Computed values

According to LDA, Ba5Mg (space group P-62m, No. 189) (remark: doubtful: it includes the strain energy of another functional's geometry) has an energy per atom referenced to the C2/m structure of 26.70 meV/atom.

According to GGA-PBEsol, Heusler Ni2MnSb has a unit-cell parameter a of 5.969 angstrom, a ρ of 9.184 g/cm³ and a mean nearest-neighbour (NN) spacing of 2.585 angstrom. In the lab, Ni2MnSb (Fm-3m) shows a = 6.004 Å (L21, 298 K).

At the r²SCAN level, CeRu2BP (space group Cmcm, No. 63) shows a near-Fermi-level density of states (DOS, window half-width ≈ 0.2 eV) of 0.934 states/eV per atom, a shear modulus (VRH average) of 69.45 GPa, a VRH-averaged elastic modulus E of 185.7 GPa, a ν_VRH of 0.337, a polycrystalline P-wave velocity of 5.829 km/s and a S-wave velocity of the polycrystalline material of 2.893 km/s.

According to GGA-PBEsol, La4MgIn3 (space group R-3m) has an E_form of -0.43 eV atom⁻¹.

At the HSE level, dithallium telluride (Tl2Te) (space group P-3m1, No. 164) ((0001) in-plane biaxial strain of +3%) shows a cell length c of 5.361 angstrom, a ρ of 7.804 g/cm³, a mean nearest-neighbour (NN) spacing of 3.280 angstrom, a d_min(Tl–first shell) of 3.280 angstrom, a longest Tl–X distance (X = first-shell neighbor) of 3.584 angstrom and a strain along the (0001) plane normal of -4.846 %.

At the MACE-MPA-0 (machine-learned potential) level, CuCo2GaTe4 (space group I-42m) (remark: not the ground state) shows a V/N of 26.2 Å3/atom.

According to rVV10, VSn4Se10 (space group P-3m1) has a near-Fermi-level density of states (DOS, window half-width ≈ 0.4 eV) of 0.332 states/eV per atom, a spin polarization near the Fermi level of 53.07 % and a largest atomic spin magnetic moment of 1.552 μB.

According to r²SCAN, Sb4AlN3As2 (space group Cm, No. 8) has a V/N of 21.4 Å3/atom.

At the GGA-PBEsol level, ordered Sn0.5Si0.125Ge0.375 (space group R3m, No. 160) (-1.5% strain applied along the [0001] axis) shows a V/N of 28.0 Å3/atom.

At the PET-OMAD-S (machine-learned potential) level, PbCd2Se2Te (space group Immm, No. 71) shows an E_form of -0.40 eV atom⁻¹.

According to HSE, a 2D slab of ordered Sn0.5Ge0.5O2 has an electron affinity χ of 5.00 eV.

According to GGA-PBEsol, CrWB8 (space group Pmn21, No. 31) (12 GPa) has a V/N of 7.6 Å3/atom.

According to rSCAN, P3Cl14Br (space group I4/m, No. 87) has a computed bandgap energy of 2.07 eV.

According to rev-vdW-DF2, phosphorus pentaiodide (PI5) (space group P4/nmm, No. 129) (8 GPa) (remark: doubtful) has a near-Fermi-level density of states (DOS, window half-width ≈ 0.4 eV) of 0.567 states/eV per atom.

According to HSE06+D3, ordered Zr0.5Ti0.5S2 (space group P2/m, No. 10) ((100) in-plane biaxial strain of +1.5%) has a unit-cell parameter a of 5.874 angstrom, a lattice constant b of 3.583 angstrom, a cell length c of 6.207 angstrom, a ρ of 3.398 g/cm³, a mean nearest-neighbour (NN) spacing of 2.458 angstrom and a d_min(Ti–first shell) of 2.435 angstrom.

According to GGA-PBEsol, ordered Mg0.25Cd0.75S0.25Te0.75 (space group R3m, No. 160) has a bulk modulus B of 43 GPa.

At the GFN1-xTB (tight binding) level, Ga2Al2NAs3 (space group P-4m2, No. 115) shows a V/N of 19.8 Å3/atom.

According to evGW0@r2SCAN, Bi2Sb4SeTe8 (space group Cm, No. 8) ((001) in-plane biaxial strain of +3.6%) has a computed min. direct gap of 0.303 eV.

At the GGA-PBEsol level, CoNi4Cu3 (space group P2/m, No. 10) ((001) in-plane biaxial strain of +2%) shows a V/N of 11.0 Å3/atom.

At the HSE12s level, MnRhCoAl (space group F-43m, No. 216) shows a net spin moment of 1.54 Bohr magnetons per atom.

At the HSE12s level, ScIn3C3 (space group P63/mmc, No. 194) shows a V/N of 15.2 Å3/atom.

At the SevenNet-l3i5 (machine-learned potential) level, FeCo4Pt6Cu (space group Pmm2) (remark: without LO-TO splitting) shows a highest optical phonon frequency at Γ of 296 cm^-1.

According to HSE, Hf2AuAs4 (space group P-4m2, No. 115) (remark: doubtful: it includes the strain energy of another functional's geometry) has an E_form of -0.69 eV atom⁻¹.

At the LAK level, Hg3BeS2Se2 (space group Cmm2, No. 35) shows a V/N of 25.5 Å3/atom.

According to r²SCAN, WMoRuCo5 (space group C2) (-2.4% uniaxial strain along [010], other dimensions held) has a mean nearest-neighbour (NN) spacing of 2.457 angstrom, a d_min(Ru–first shell) of 2.446 angstrom and a longest Ru–X distance (X = first-shell neighbor) of 2.602 angstrom.

At the HSE12s level, MgCu2SiS2Se2 (space group C2) shows a computed min. direct gap of 2.756 eV and a harmonic average of the effective mass of holes over crystal directions of 0.576 m₀.

According to r²SCAN, Ti3Cu4 (space group I4/mmm, No. 139) (ε_biax = +2.4% in the (001) plane, all other strains zero) has a mean nearest-neighbour (NN) spacing of 2.624 angstrom, a d_min(Ti–first shell) of 2.651 angstrom and a longest Ti–X distance (X = first-shell neighbor) of 3.191 angstrom.

At the GGA-PBEsol level, MnAg2 (space group C2/m, No. 12) shows a near-Fermi-level density of states (DOS, window half-width ≈ 0.2 eV) of 0.558 states/eV per atom and a largest atomic spin magnetic moment of 3.777 μB.

At the PET-MAD-S 1.6+D3(BJ) (machine-learned potential) level, Ta2O5 (space group P-1) (remark: doubtful: a label or description may not fit the structure that was computed) shows a V/N of 13.7 Å3/atom. As measured, Ta2O5 (Pmmm) has a volume of 12.73 Å³/atom (diffraction).

According to GGA-PBEsol, Co6ZrSi4 (space group P-6m2) has a near-Fermi-level density of states (DOS, window half-width ≈ 0.4 eV) of 0.651 states/eV per atom.

At the GGA-PBEsol level, MgIn2SeSTe2 (space group Cm, No. 8) shows a total energy with respect to the P1 configuration with 67% unlike-atom pairs of 12.26 meV/atom.

At the rVV10 level, Hf4VSSe9 (space group P3m1, No. 156) (same cell size and shape as Hf4ZrSSe9) shows a near-Fermi-level density of states (DOS, window half-width ≈ 0.4 eV) of 0.274 states/eV per atom, a spin polarization near the Fermi level of 64.14 % and a largest atomic spin magnetic moment of 1.400 μB.